{"compound": "Ni1 O4 Sr3", "space_group": "Pm3̄m, cubic", "method": "DFT (PBEsol)", "remark": "not the ground state", "Poisson's ratio (Hill average)": 0.273, "longitudinal speed of sound in a polycrystal [km/s]": 5.746, "transverse speed of sound in a polycrystal [km/s]": 3.210, "elastic Debye temperature [K]": 430.1}
{"compound": "Co2 Cu3 Ti3", "space_group": "P6̄2m, hexagonal", "method": "MACE-MPA-0 (machine-learned potential)", "lowest optical phonon at the zone centre (negative if imaginary) [cm⁻¹]": 104.1}
{"compound": "Ag1 H1 Se1", "space_group": "Cc, monoclinic", "method": "WC", "formation energy [eV per atom]": 0.0}
{"compound": "F6 Pt1 Zn1", "space_group": "R3̄, rhombohedral", "method": "PBEsol+U", "volume [Å³ per atom]": 12, "measured": "volume 12.37 Å³/atom (diffraction)"}
{"compound": "Cd1 Pb1 S4 Sn2", "space_group": "P2/m, monoclinic", "method": "DFT (PBEsol)", "remark": "without LO-TO splitting", "highest zone-center phonon [cm⁻¹]": 244}
{"compound": "Ge1 Ir2 Si1 Zr1", "space_group": "I4mm, tetragonal", "system": "uniaxial strain ε = -4.5% along [001]", "method": "DFT (PBEsol)", "volume [Å³ per atom]": 16}
{"compound": "Cd4SnS3Te2", "space_group": "R3m", "method": "rev-vdW-DF2", "density of states within about 0.2 eV of the Fermi level [states/eV per atom]": 0.185}
{"compound": "Co3 Ge3 Pd2", "space_group": "P3m1, trigonal", "method": "DFT-LDA", "formation energy [eV per atom]": -0.1}